Computed values

crystal  symmetry  functional  result  observed
tetragonal tin(IV) selenide  P4<sub>2</sub>/nmc, tetragonal  DFT-HSE06  computed minimum direct band gap 1.14 eV; computed band-gap energy (incl. SOC) 1.03 eV  SnSe2 (1T layered hexagonal (trigonal), P-3m1): band gap = 1.0 eV (optical absorption); SnSe2 (CdI2 type, P-3m1): smallest direct gap = 1.97 eV (single crystal, 77 K, allowed direct transitions, optical absorption edge)
wurtzite zinc(II) oxide  P6<sub>3</sub>mc, hexagonal  DFT-HSE06  computed minimum direct band gap 2.53 eV  band gap = 3.3 eV (adamantine, 300 K)